First-principles data

r2SCAN, harmonic predicts that CuBO2 (space group R-3m) has a r2SCAN wavenumber of the lowest Γ-point optical phonon (negative when imaginary) of -306 cm⁻¹, a r2SCAN maximum zone-center phonon frequency without the nonanalytic correction of 920 cm⁻¹, an ω$_{min}$ at cell-doubling q-points (r2SCAN, negative if imaginary) of -318 cm⁻¹, a r2SCAN imaginary soft-mode frequency (most negative value, 0 if none) of -366 cm⁻¹ and a r²SCAN maximum phonon frequency ω$_{max}$ of 1093 cm⁻¹.
r2SCAN, harmonic gives Sc2InH2 (space group I4/mmm) (element: In) a r2SCAN wavenumber of the lowest Γ-point optical phonon (negative when imaginary) of 156 cm⁻¹, a r2SCAN maximum zone-center phonon frequency without the nonanalytic correction of 1187 cm⁻¹, an ω$_{min}$ at cell-doubling q-points (r2SCAN, negative if imaginary) of 68 cm⁻¹, a r2SCAN imaginary soft-mode frequency (most negative value, 0 if none) of 0 cm⁻¹, a r²SCAN maximum phonon frequency ω$_{max}$ of 1199 cm⁻¹ and a r²SCAN mean phonon frequency of 541 cm⁻¹.
r2SCAN, harmonic predicts that Heusler Rh$_2$CuSn (space group Fm-3m) (element: Sn) has a r2SCAN wavenumber of the lowest Γ-point optical phonon (negative when imaginary) of 171 cm⁻¹, a r2SCAN maximum zone-center phonon frequency without the nonanalytic correction of 210 cm⁻¹, an ω$_{min}$ at cell-doubling q-points (r2SCAN, negative if imaginary) of 79 cm⁻¹, a r2SCAN imaginary soft-mode frequency (most negative value, 0 if none) of 0 cm⁻¹, a r²SCAN maximum phonon frequency ω$_{max}$ of 238 cm⁻¹ and a r²SCAN mean phonon frequency of 158 cm⁻¹.
r2SCAN, harmonic predicts that Ta$_2$ReTc (space group Fm-3m) has a r2SCAN wavenumber of the lowest Γ-point optical phonon (negative when imaginary) of 171 cm⁻¹, a r2SCAN maximum zone-center phonon frequency without the nonanalytic correction of 229 cm⁻¹, an ω$_{min}$ at cell-doubling q-points (r2SCAN, negative if imaginary) of 115 cm⁻¹, a r2SCAN imaginary soft-mode frequency (most negative value, 0 if none) of 0 cm⁻¹, a r²SCAN maximum phonon frequency ω$_{max}$ of 246 cm⁻¹ and a r²SCAN mean phonon frequency of 173 cm⁻¹.
r2SCAN, harmonic gives MgIrGe (space group Pnma) (element: Ge) a r2SCAN wavenumber of the lowest Γ-point optical phonon (negative when imaginary) of 68 cm⁻¹, a r2SCAN maximum zone-center phonon frequency without the nonanalytic correction of 293 cm⁻¹, an ω$_{min}$ at cell-doubling q-points (r2SCAN, negative if imaginary) of 39 cm⁻¹, a r2SCAN imaginary soft-mode frequency (most negative value, 0 if none) of 0 cm⁻¹, a r²SCAN maximum phonon frequency ω$_{max}$ of 312 cm⁻¹ and a r²SCAN mean phonon frequency of 177 cm⁻¹.
r2SCAN, harmonic predicts that NaCuH$_3$ (space group I4/mcm) has a r2SCAN wavenumber of the lowest Γ-point optical phonon (negative when imaginary) of 131 cm⁻¹, a r2SCAN maximum zone-center phonon frequency without the nonanalytic correction of 1399 cm⁻¹, an ω$_{min}$ at cell-doubling q-points (r2SCAN, negative if imaginary) of 126 cm⁻¹, a r2SCAN imaginary soft-mode frequency (most negative value, 0 if none) of 0 cm⁻¹, a r²SCAN maximum phonon frequency ω$_{max}$ of 1432 cm⁻¹ and a r²SCAN mean phonon frequency of 627 cm⁻¹.
In experiments on PbI2 (layered hexagonal, P-3m1), the highest zone-centre phonon is 94.1 cm⁻¹ (film, 300 K, Raman). r2SCAN+rVV10, harmonic predicts that PbI$_2$ (lead iodide) (space group Fm-3m) has a r2SCAN wavenumber of the lowest Γ-point optical phonon (negative when imaginary) of 36 cm⁻¹, a r2SCAN maximum zone-center phonon frequency without the nonanalytic correction of 91 cm⁻¹, an ω$_{min}$ at cell-doubling q-points (r2SCAN, negative if imaginary) of -32 cm⁻¹, a r2SCAN imaginary soft-mode frequency (most negative value, 0 if none) of -32 cm⁻¹ and a r²SCAN maximum phonon frequency ω$_{max}$ of 104 cm⁻¹.
r2SCAN, harmonic gives Li$_4$Hf$_{16}$Pd$_{17}$Sn$_{17}$ (space group I-4) (element: Sn) a r2SCAN wavenumber of the lowest Γ-point optical phonon (negative when imaginary) of 59 cm⁻¹, a r2SCAN maximum zone-center phonon frequency without the nonanalytic correction of 460 cm⁻¹, an ω$_{min}$ at cell-doubling q-points (r2SCAN, negative if imaginary) of 31 cm⁻¹, a r2SCAN imaginary soft-mode frequency (most negative value, 0 if none) of 0 cm⁻¹, a r²SCAN maximum phonon frequency ω$_{max}$ of 462 cm⁻¹ and a r²SCAN mean phonon frequency of 154 cm⁻¹.
When Ni(OH)2 (beta, brucite type, P-3m1) is measured, the highest zone-centre phonon is 3636 cm⁻¹ (powder, 300 K, FTIR transmission). harmonic phonons (r2SCAN, with PBEsol+U's Born charges) gives Ni(OH)$_2$ (nickel hydroxide) (space group Cm) a r2SCAN wavenumber of the lowest Γ-point optical phonon (negative when imaginary) of 156 cm⁻¹, a r2SCAN maximum zone-center phonon frequency without the nonanalytic correction of 3757 cm⁻¹, an ω$_{min}$ at cell-doubling q-points (r2SCAN, negative if imaginary) of 61 cm⁻¹, a r2SCAN imaginary soft-mode frequency (most negative value, 0 if none) of 0 cm⁻¹, a r²SCAN maximum phonon frequency ω$_{max}$ of 3766 cm⁻¹ and a r²SCAN mean phonon frequency of 900 cm⁻¹.
r2SCAN+rVV10, harmonic predicts that NaAuTe (space group Pnma) (element: Na) has a r2SCAN wavenumber of the lowest Γ-point optical phonon (negative when imaginary) of 24 cm⁻¹, a r2SCAN maximum zone-center phonon frequency without the nonanalytic correction of 193 cm⁻¹, an ω$_{min}$ at cell-doubling q-points (r2SCAN, negative if imaginary) of 21 cm⁻¹, a r2SCAN imaginary soft-mode frequency (most negative value, 0 if none) of 0 cm⁻¹, a r²SCAN maximum phonon frequency ω$_{max}$ of 196 cm⁻¹ and a r²SCAN mean phonon frequency of 95 cm⁻¹.
r2SCAN+rVV10, harmonic predicts that SbIO$_6$ (space group R-3) (element: Sb) has a r2SCAN wavenumber of the lowest Γ-point optical phonon (negative when imaginary) of 219 cm⁻¹, a r2SCAN maximum zone-center phonon frequency without the nonanalytic correction of 832 cm⁻¹, an ω$_{min}$ at cell-doubling q-points (r2SCAN, negative if imaginary) of 93 cm⁻¹, a r2SCAN imaginary soft-mode frequency (most negative value, 0 if none) of 0 cm⁻¹, a r²SCAN maximum phonon frequency ω$_{max}$ of 864 cm⁻¹ and a r²SCAN mean phonon frequency of 420 cm⁻¹.
r2SCAN, harmonic predicts that Li2ZrN2 (space group P-3m1) has a r2SCAN wavenumber of the lowest Γ-point optical phonon (negative when imaginary) of 200 cm⁻¹, a r2SCAN maximum zone-center phonon frequency without the nonanalytic correction of 639 cm⁻¹, an ω$_{min}$ at cell-doubling q-points (r2SCAN, negative if imaginary) of 89 cm⁻¹, a r2SCAN imaginary soft-mode frequency (most negative value, 0 if none) of 0 cm⁻¹, a r²SCAN maximum phonon frequency ω$_{max}$ of 703 cm⁻¹ and a r²SCAN mean phonon frequency of 416 cm⁻¹.
r2SCAN, harmonic predicts that ThTe (thorium monotelluride) (space group Pm-3m) (at: M) has a r2SCAN wavenumber of the lowest Γ-point optical phonon (negative when imaginary) of 113 cm⁻¹, a r2SCAN maximum zone-center phonon frequency without the nonanalytic correction of 113 cm⁻¹, an ω$_{min}$ at cell-doubling q-points (r2SCAN, negative if imaginary) of 74 cm⁻¹, a r2SCAN imaginary soft-mode frequency (most negative value, 0 if none) of 0 cm⁻¹, a r²SCAN maximum phonon frequency ω$_{max}$ of 128 cm⁻¹ and a r²SCAN mean phonon frequency of 99 cm⁻¹.
r2SCAN, harmonic gives AuThN (space group P4/nmm) a r2SCAN wavenumber of the lowest Γ-point optical phonon (negative when imaginary) of 46 cm⁻¹, a r2SCAN maximum zone-center phonon frequency without the nonanalytic correction of 522 cm⁻¹, an ω$_{min}$ at cell-doubling q-points (r2SCAN, negative if imaginary) of 26 cm⁻¹, a r2SCAN imaginary soft-mode frequency (most negative value, 0 if none) of 0 cm⁻¹, a r²SCAN maximum phonon frequency ω$_{max}$ of 641 cm⁻¹ and a r²SCAN mean phonon frequency of 213 cm⁻¹.
r2SCAN+rVV10, harmonic predicts that CsSnCl$_3$ (cesium tin chloride) (space group R3m) has a r2SCAN wavenumber of the lowest Γ-point optical phonon (negative when imaginary) of 30 cm⁻¹, a r2SCAN maximum zone-center phonon frequency without the nonanalytic correction of 116 cm⁻¹, an ω$_{min}$ at cell-doubling q-points (r2SCAN, negative if imaginary) of -40 cm⁻¹, a r2SCAN imaginary soft-mode frequency (most negative value, 0 if none) of -40 cm⁻¹ and a r²SCAN maximum phonon frequency ω$_{max}$ of 267 cm⁻¹.
r2SCAN, harmonic gives Ti$_2$AuBe$_2$ (space group P4/mbm) (element: Au) a r2SCAN wavenumber of the lowest Γ-point optical phonon (negative when imaginary) of 82 cm⁻¹, a r2SCAN maximum zone-center phonon frequency without the nonanalytic correction of 610 cm⁻¹, an ω$_{min}$ at cell-doubling q-points (r2SCAN, negative if imaginary) of -48 cm⁻¹, a r2SCAN imaginary soft-mode frequency (most negative value, 0 if none) of -48 cm⁻¹ and a r²SCAN maximum phonon frequency ω$_{max}$ of 610 cm⁻¹.